First-principles data

HfGeO4 (Cmmm), +2% biaxial strain in the (001) plane by evGW0@r2SCAN => calculated min. direct gap 3.799 eV
NiS₂ (nickel disulfide) (P-3m1) by rVV10 => lowest Γ-point phonon frequency excluding acoustic modes (imaginary reported as negative) 215.9 cm^-1
SrZn3S4 (P4/mmm) by LDA => formation energy -0.89 eV per atom
wurtzite BeO (P63mc), -0.75% uniaxial strain along [0001] by Tersoff (force field) => volume per atom 7.4 Å^3/atom; vs measured: unstrained BeO (P63mc): volume = 6.90 Å³/atom (diffraction)
NbIrCoAl (F-43m) by PBEsol => volume per atom 14.1 Å^3/atom
TaTiW₈ (P-1) by HSE06 => N(E) within ~0.2 eV of EF 0.381 states/eV per atom
InGa3AsP3 (R3m) by r2SCAN => crystallographic density Dx 4.595 g/cm^3, average nearest-neighbour interatomic distance 2.397 Å, a-axis length 3.971 Å, unit cell dimension c 39.04 Å, ⟨d⟩ from the P site to its 4 NNs 2.433 Å
Ga₃NSb₂ (I-4m2) by LDA => N(E) within ~0.2 eV of EF 0.314 states/eV per atom
CaNi₄AsP₂ (P4/mmm) by PBEsol => formation energy -0.68 eV per atom
VNi (P2₁/m) by HSE12s (remark: without LO-TO splitting) => top zone-centre optical mode 306 cm^-1
MnPt5 (Cmmm), -2% biaxial strain in the (010) plane by r2SCAN+rVV10 => N(E) within ~0.2 eV of EF 0.734 states/eV per atom, spin polarization around the Fermi energy 20.90 %, largest single-site spin moment (m_max) 4.140 μ_B
RuCu3 (Pmmm) by rSCAN (remark: doubtful: it includes the strain energy of another functional's geometry) => formation energy 0.22 eV per atom
LiTiRuAs (F-43m) by PBEsol => bulk modulus B0 164 GPa
CsLaLuF₇ (Amm2) by HSE06 => calculated band gap 8.36 eV
Ge₃O₄ (P2₁/c) by vdW-DF3-opt1 => volume per atom 12.9 Å^3/atom
Cs₄Ca₄SbPAs₂ (I4mm) by r2SCAN => formation energy -1.03 eV per atom